DFT results

1. Al3O3N [Pnma]: r²SCAN shear modulus 149 GPa, elastic modulus (E) 369 GPa, lateral contraction ratio ν 0.24, mass density 3.74 g/cm³, bulk modulus 235 GPa, universal elastic anisotropy index 0.74 [measured: Al3O3N (cubic, Fd-3m): density 3.78 g/cm³ (calculated from lattice parameter); Al3O3N (spinel, Fd-3m): Young's modulus 330 GPa (298 K)]
2. tetragonal Y3Ag2 [I4/mmm, No. 139]: r²SCAN shear modulus 32.1 GPa, elastic modulus (E) 82.0 GPa, lateral contraction ratio ν 0.28, mass density 6.21 g/cm³, bulk modulus 61.7 GPa, universal elastic anisotropy index 0.06
3. triclinic Mg3FeCr8O16 [P1, No. 1]: r2SCAN+U shear modulus 73.8 GPa, elastic modulus (E) 196 GPa, lateral contraction ratio ν 0.33, mass density 4.55 g/cm³, bulk modulus 188 GPa, universal elastic anisotropy index 0.50
4. orthorhombic Ba2MgSb2 [Cmc21, No. 36]: r2SCAN+rVV10 shear modulus 18.7 GPa, elastic modulus (E) 47.0 GPa, lateral contraction ratio ν 0.26, mass density 4.73 g/cm³, bulk modulus 32.0 GPa, universal elastic anisotropy index 0.65
5. orthorhombic Sr2IrPdIn4 [Amm2, No. 38]: r²SCAN shear modulus 28.3 GPa, elastic modulus (E) 72.8 GPa, lateral contraction ratio ν 0.28, mass density 7.91 g/cm³, bulk modulus 53.0 GPa, universal elastic anisotropy index 0.94
6. monoclinic Pd2Ag5 [C2/m, No. 12]: r²SCAN shear modulus 38.2 GPa, elastic modulus (E) 104 GPa, lateral contraction ratio ν 0.36, mass density 10.8 g/cm³, bulk modulus 124 GPa, universal elastic anisotropy index 1.3
7. hexagonal molybdenum mononitride (MoN) [P63/mmc, No. 194]: r²SCAN shear modulus 225 GPa, elastic modulus (E) 563 GPa, lateral contraction ratio ν 0.25, mass density 9.14 g/cm³, bulk modulus 371 GPa, universal elastic anisotropy index 0.04 [measured: MoN (P63mc): shear modulus 190 GPa (ultrasonic sound velocities); MoN (hexagonal delta, P63mc): bulk modulus 335 GPa (powder, synchrotron XRD in diamond-anvil cell); MoN (hexagonal): density 9.2 g/cm³ (298 K)]
8. rhombohedral BaPd2Zn [R-3m, No. 166]: r²SCAN shear modulus 23.4 GPa, elastic modulus (E) 61.4 GPa, lateral contraction ratio ν 0.31, mass density 7.37 g/cm³, bulk modulus 53.2 GPa, universal elastic anisotropy index 1.2
9. orthorhombic TiMo2Ga [Ama2, No. 40]: r²SCAN shear modulus 82.1 GPa, elastic modulus (E) 216 GPa, lateral contraction ratio ν 0.32, mass density 8.42 g/cm³, bulk modulus 197 GPa, universal elastic anisotropy index 0.35
10. hexagonal La2RuRh3 [P63/mmc, No. 194]: r²SCAN shear modulus 42.2 GPa, elastic modulus (E) 115 GPa, lateral contraction ratio ν 0.37, mass density 10.2 g/cm³, bulk modulus 145 GPa, universal elastic anisotropy index 0.68
11. rhombohedral CeB2C [R-3m, No. 166]: r²SCAN shear modulus 125 GPa, elastic modulus (E) 296 GPa, lateral contraction ratio ν 0.18, mass density 6.06 g/cm³, bulk modulus 154 GPa, universal elastic anisotropy index 0.46
12. cubic Cu3SbS4 [P-43m, No. 215]: r²SCAN shear modulus 27.1 GPa, elastic modulus (E) 72.8 GPa, lateral contraction ratio ν 0.34, mass density 4.72 g/cm³, bulk modulus 77.4 GPa, universal elastic anisotropy index 0.73 [measured: Cu3SbS4 (famatinite, I-42m): density 4.66 g/cm³]
13. tetragonal Ti2Ir2PdCuAl2 [P-4m2, No. 115]: r²SCAN shear modulus 46.1 GPa, elastic modulus (E) 128 GPa, lateral contraction ratio ν 0.39, mass density 10.3 g/cm³, bulk modulus 202 GPa, universal elastic anisotropy index 7.2
14. monoclinic Sr2BiAuO6 [C2/m, No. 12]: r²SCAN shear modulus 34.0 GPa, elastic modulus (E) 92.0 GPa, lateral contraction ratio ν 0.35, mass density 7.43 g/cm³, bulk modulus 97.7 GPa, universal elastic anisotropy index 3.1
15. orthorhombic strontium zirconium trioxide (SrZrO3) [Imma, No. 74]: r²SCAN shear modulus 84.1 GPa, elastic modulus (E) 215 GPa, lateral contraction ratio ν 0.28, mass density 5.41 g/cm³, bulk modulus 160 GPa, universal elastic anisotropy index 0.16 [measured: SrZrO3 (Pnma): Poisson's ratio 0.25, density 5.48 g/cm³, bulk modulus 157 GPa (powder, quoted from McKnight et al. and Knight and Bull); SrZrO3 (perovskite, Pnma): Young's modulus 169.5 GPa (ceramic, pressureless sintered, nanoindentation)]
16. monoclinic La4Mn5Si4O22 [C2/m, No. 12]: r2SCAN+U shear modulus 58.1 GPa, elastic modulus (E) 153 GPa, lateral contraction ratio ν 0.32, mass density 5.13 g/cm³, bulk modulus 140 GPa, universal elastic anisotropy index 0.42
17. monoclinic MgPt6Al5 [C2/m, No. 12]: r²SCAN shear modulus 56.0 GPa, elastic modulus (E) 153 GPa, lateral contraction ratio ν 0.36, mass density 12.6 g/cm³, bulk modulus 185 GPa, universal elastic anisotropy index 2.6
18. Sc4PdGa12 [Im-3m]: r²SCAN shear modulus 53.4 GPa, elastic modulus (E) 135 GPa, lateral contraction ratio ν 0.26, mass density 6.45 g/cm³, bulk modulus 94.1 GPa, universal elastic anisotropy index 0.01
19. hexagonal Y3Rh2Au3 [P-62m, No. 189]: r²SCAN shear modulus 37.2 GPa, elastic modulus (E) 100 GPa, lateral contraction ratio ν 0.35, mass density 10.7 g/cm³, bulk modulus 109 GPa, universal elastic anisotropy index 0.08
20. tetragonal TaNi6Ga [P4/mmm, No. 123]: r²SCAN shear modulus 107 GPa, elastic modulus (E) 277 GPa, lateral contraction ratio ν 0.29, mass density 10.9 g/cm³, bulk modulus 222 GPa, universal elastic anisotropy index 0.56
21. cubic Mg2PtCu [Fm-3m, No. 225]: r²SCAN shear modulus 36.8 GPa, elastic modulus (E) 98.7 GPa, lateral contraction ratio ν 0.34, mass density 8.33 g/cm³, bulk modulus 105 GPa, universal elastic anisotropy index 5.7
22. hexagonal CuNbS2 [P63/mmc, No. 194]: r²SCAN shear modulus 38.9 GPa, elastic modulus (E) 104 GPa, lateral contraction ratio ν 0.34, mass density 5.10 g/cm³, bulk modulus 99.4 GPa, universal elastic anisotropy index 5.7
23. Ca3Ni6GaB2 [R-3m]: r²SCAN shear modulus 52.9 GPa, elastic modulus (E) 136 GPa, lateral contraction ratio ν 0.29, mass density 5.72 g/cm³, bulk modulus 109 GPa, universal elastic anisotropy index 0.31
24. ScAlV2O6 [P1]: r2SCAN+U shear modulus 96.2 GPa, elastic modulus (E) 252 GPa, lateral contraction ratio ν 0.31, mass density 4.42 g/cm³, bulk modulus 218 GPa, universal elastic anisotropy index 0.13